Simulation summary

At the r2SCAN level, intermetallic TaNi₄ [I4/m] shows a cell parameter a of 5.756 angstrom, a lattice constant c of 3.547 angstrom, a ρ of 11.75 g/cc and a mean NN distance of 2.497 angstrom.
At the r2SCAN level, Au3In [Pmmn] (+2.25% biaxial strain in the (001) plane) shows a cell parameter a of 4.803 angstrom, a b-axis lattice constant of 6.160 angstrom, a lattice constant c of 5.038 angstrom, a ρ of 15.72 g/cc, a mean NN distance of 2.925 angstrom and a minimum first-shell distance around In of 2.923 angstrom. As measured, Au3In (Pmmn) has a = 4.746, b = 5.864, c = 5.168 Å (X-ray diffraction, on the paper's own axes).
At the r2SCAN level, delta-Pd₂Al₃ [P3̄m1] (-2% uniaxial strain along [1-100]) shows a cell parameter a of 4.163 angstrom, a lattice constant c of 5.178 angstrom, a ρ of 6.195 g/cc, a mean NN distance of 2.524 angstrom, a minimum first-shell distance around Al of 2.524 angstrom and a first-shell Al bond distance (max.) of 3.060 angstrom. In the lab, unstrained Pd2Al3 (δ, P-3m1) shows a = 4.227, c = 5.167 Å. In the lab, unstrained Pd2Al3 (P-3m1) shows a density of 6.132 g/cm³ (X-ray).
According to r2SCAN, In₃GaAs₂Sb₂ [Pmm2] has a cell parameter a of 4.394 angstrom, a b-axis lattice constant of 4.415 angstrom, a lattice constant c of 12.48 angstrom, a ρ of 5.541 g/cc, a mean NN distance of 2.669 angstrom and a minimum first-shell distance around As of 2.557 angstrom.
According to PBEsol, Cd₂Zn₃S₃Se₂ [R3m] has a cell parameter a of 3.994 angstrom, a lattice constant c of 49.26 angstrom, a ρ of 4.943 g/cc, a mean NN distance of 2.392 angstrom, a minimum first-shell distance around Zn of 2.309 angstrom and a first-shell Zn bond distance (max.) of 2.447 angstrom.
According to PBEsol, CuMnO₂ (copper manganese oxide) [P1̄] has a cell parameter a of 2.845 angstrom, a b-axis lattice constant of 3.084 angstrom, a lattice constant c of 5.868 angstrom, a ρ of 5.596 g/cc and a mean NN distance of 1.845 angstrom. Experimentally, it has a = 2.88 Å (2 K, neutron powder diffraction, on the paper's own axes). Experimentally, CuMnO2 (crednerite, C2/m) has a density of 5380 kg/m³.
At the r2SCAN level, MgCdZnHgTe4 [Pmm2] shows a cell parameter a of 4.530 angstrom, a b-axis lattice constant of 4.542 angstrom, a lattice constant c of 12.90 angstrom, a ρ of 5.711 g/cc, a mean NN distance of 2.762 angstrom and a minimum first-shell distance around Te of 2.680 angstrom.
According to r2SCAN, intermetallic Al₃Mo₂Cu [P4/mmm] (+2% biaxial strain in the (001) plane) has a cell parameter a of 3.347 angstrom, a lattice constant c of 8.140 angstrom, a ρ of 6.124 g/cc, a mean NN distance of 2.626 angstrom, a minimum first-shell distance around Mo of 2.484 angstrom and a first-shell Mo bond distance (max.) of 2.828 angstrom.
According to r2SCAN, intermetallic Ag₄CuAl₃ [P2/m] has a cell parameter a of 4.859 angstrom, a b-axis lattice constant of 2.874 angstrom, a lattice constant c of 9.020 angstrom, a ρ of 7.593 g/cc, a mean NN distance of 2.743 angstrom and a conventional unit cell angle β of 90.77 deg.
At the r2SCAN level, Mn₃GeSn₂ [P6/mmm] (spins alternating (0001) planes) shows a cell parameter a of 5.213 angstrom, a lattice constant c of 4.655 angstrom, a ρ of 7.197 g/cc and a mean NN distance of 2.662 angstrom.
According to HSE06+D3, Ge₂H₆O₂S [Cmcm] (-2.25% uniaxial strain along [010]) has a cell parameter a of 7.846 angstrom, a b-axis lattice constant of 9.293 angstrom, a lattice constant c of 8.628 angstrom, a ρ of 2.274 g/cc, a mean NN distance of 1.499 angstrom and a minimum first-shell distance around Ge of 1.514 angstrom.
According to r2SCAN, intermetallic Pd₆AuCu₂Sn₃ [Pmmm] has a cell parameter a of 3.871 angstrom, a b-axis lattice constant of 4.048 angstrom, a lattice constant c of 12.14 angstrom, a ρ of 11.51 g/cc, a mean NN distance of 2.768 angstrom and a minimum first-shell distance around Cu of 2.755 angstrom.
At the r2SCAN level, intermetallic HfRh₅ [Cmmm] (+3% biaxial strain in the (100) plane) shows a cell parameter a of 3.746 angstrom, a b-axis lattice constant of 12.09 angstrom, a lattice constant c of 3.986 angstrom, a ρ of 12.75 g/cc, a mean NN distance of 2.705 angstrom and a minimum first-shell distance around Hf of 2.735 angstrom.
At the r2SCAN level, Pb₄SSe₂Te [F222] (-1.5% biaxial strain in the (110) plane) shows a cell parameter a of 8.693 angstrom, a b-axis lattice constant of 8.924 angstrom, a lattice constant c of 12.25 angstrom, a ρ of 8.010 g/cc, a mean NN distance of 3.006 angstrom and a minimum first-shell distance around S of 2.974 angstrom.
According to r2SCAN, InBi (indium monobismuthide) [P6̄m2] (remark: doubtful: the cell may not be fully relaxed) has a cell parameter a of 3.396 angstrom, a mean NN distance of 3.396 angstrom, a minimum first-shell distance around In of 3.396 angstrom and a first-shell In bond distance (max.) of 3.568 angstrom.
At the r2SCAN level, intermetallic Ru₃CuGa₄ [R3̄m] shows a cell parameter a of 4.240 angstrom, a lattice constant c of 20.68 angstrom, a ρ of 9.991 g/cc, a mean NN distance of 2.552 angstrom, a minimum first-shell distance around Ga of 2.528 angstrom and a first-shell Ga bond distance (max.) of 2.986 angstrom.
At the HSE06+D3 level, C16H8N2 [P-1] (at 1.5 GPa) shows a cell parameter a of 3.676 angstrom, a b-axis lattice constant of 8.114 angstrom, a lattice constant c of 8.852 angstrom, a ρ of 1.532 g/cc, a mean NN distance of 1.167 angstrom and a minimum first-shell distance around N of 1.156 angstrom. In experiments on C16H8N2 (P-1), a = 3.798, b = 8.391, c = 9.099 Å (103 K, X-ray diffraction, on the paper's own axes).
According to r2SCAN, Bi₆TeO₁₂ [R3̄] has a cell parameter a of 10.46 angstrom, a lattice constant c of 9.354 angstrom, a ρ of 8.837 g/cc and a mean NN distance of 2.093 angstrom.
At the HSE06 level, Zn₂SeS [P4̄m2] shows a cell parameter a of 3.936 angstrom, a lattice constant c of 11.11 angstrom, a ρ of 4.665 g/cc and a mean NN distance of 2.399 angstrom.
According to HSE06+D3, Hf₂ZrSn₂Se₁₀ (hafnium zirconium tin selenide) [P3̄m1] (+2% biaxial strain in the (0001) plane) has a cell parameter a of 3.850 angstrom, a lattice constant c of 31.42 angstrom, a ρ of 6.074 g/cc, a mean NN distance of 2.697 angstrom, a minimum first-shell distance around Hf of 2.685 angstrom and a first-shell Hf bond distance (max.) of 2.686 angstrom.
At the HSE06+D3 level, Ga₅H₉ (gallium hydride) [I4mm] (at 0.5 GPa) shows a cell parameter a of 8.599 angstrom, a ρ of 2.659 g/cc, a mean NN distance of 1.594 angstrom, a minimum first-shell distance around Ga of 1.516 angstrom and a first-shell Ga bond distance (max.) of 1.529 angstrom.
At the HSE06 level, KAuCdS₂ (potassium gold cadmium sulfide) [P2/c] (-0.5% uniaxial strain along [100]) shows a cell parameter a of 6.948 angstrom, a b-axis lattice constant of 5.589 angstrom, a lattice constant c of 7.168 angstrom, a ρ of 5.074 g/cc, a mean NN distance of 2.552 angstrom and a minimum first-shell distance around S of 2.309 angstrom.
At the r2SCAN+D3(BJ) level, 2Ha-tantalum(IV) selenide shows a cell parameter a of 3.447 angstrom, a lattice constant c of 12.97 angstrom, a ρ of 8.428 g/cc, a mean NN distance of 2.591 angstrom, a minimum first-shell distance around Se of 2.591 angstrom and a first-shell Se bond distance (max.) of 2.591 angstrom. Measurements on it find a = 3.437 Å (2H) and a density of 8.66 g/cm³ (2H).
At the r2SCAN level, VCo₂Si₃ (vanadium cobalt silicide) [R3m] (+0.5% uniaxial strain along [0001]) shows a cell parameter a of 3.738 angstrom, a lattice constant c of 19.16 angstrom, a ρ of 5.438 g/cc, a mean NN distance of 2.307 angstrom, a minimum first-shell distance around Si of 2.308 angstrom and a first-shell Si bond distance (max.) of 2.742 angstrom.